Simulation summary

Within vdW-DF-cx, ScPS₄ (P-1) is found to have a calculated band gap of 1.67 eV.
Within HISS, La₂Au₄ZnGaIn₂ (C222) is found to have an average volume per atom of 22.6 Å³/atom.
Within r²SCAN, ceria (CeO2) (Fm-3m) is found to have a low-frequency dielectric constant of 28.5. Measurements on CeO2 (Fm-3m) find a static permittivity of 26 (bulk).
CuSiO₃ (Pmma) (-1.5% uniaxial strain parallel to [010]) was studied in rev-vdW-DF2+U (remark: not the ground state), where its largest on-site spin moment equals 0.721 μ_B.
Hf₂ZrGeO₈ (C222) was studied in r²SCAN+D3(BJ), where its calculated band gap equals 4.55 eV.
Within PET-MAD-S 1.6+D3(BJ) (machine-learned potential), PtCl₃I (C2/m) (under biaxial strain of -1.2% in the (001) plane) (remark: doubtful) is found to have a strain energy of 1.284 meV atom⁻¹ and a mean in-plane stress σ_∥ (positive = tensile) of -0.673 GPa.
Within r²SCAN, YPd₂AlGa₂ (P-3m1) is found to have a density of 7.303 g/cm3, an average nearest-neighbor distance of 2.639 Å, a lattice parameter along the a axis of 4.244 Å, a unit-cell edge length c of 6.825 Å and an average distance from the Al site to its 14 nearest neighbors of 2.887 Å.
Within HSE06, RbLiBr2 (Immm) (-1.5% uniaxial strain along [100]) is found to have a calculated band gap of 5.46 eV.
Within PBEsol, Zr₂ZnIn (Cmmm) is found to have a lowest optical phonon frequency at Γ (imaginary shown as negative) of 63.33 cm-1, an electron-phonon coupling strength λ of 0.395 and an electron mean free path at room temperature of 5.880 nm.
VNbAs₂P₂ (Cm) was studied in SOGGA, where its average volume per atom equals 15.4 Å³/atom.
Within PBEsol, B2 CoFe (Pm-3m) is found to have an average volume per atom of 11.1 Å³/atom. In the lab, it shows a volume of 11.66 Å³/atom (diffraction).
BaSr₃Mg₂Sb₄ (Cm) was studied in MS1, where its average volume per atom equals 36.0 Å³/atom.
Within HSE06, ScSbO3 (R3m) is found to have a calculated minimum direct energy gap of 4.781 eV.
Within r²SCAN+rVV10, epsilon-Ni₃N is found to have a density of states within about 0.2 eV of the Fermi energy of 0.558 states/eV per atom.
InGa₆P₇ (I-4m2) was studied in BEEF-vdW, where its m_e* equals 0.09 m₀.
SrRhF6 (R-3) (on the lattice of CaRhF6) was studied in SevenNet-l3i5 (machine-learned potential), where its lowest optical phonon frequency at Γ (imaginary shown as negative) equals 104.7 cm-1.